Calculated properties

Ga<sub>4</sub>Mn (space group Im-3m) was studied in BEEF-vdW, where its spin moment of Mn equals 1.43 μB. In experiments on it, the ordered moment is 0.8 μB (for Mn, at 1.5 K, by neutron powder diffraction, on a polycrystal).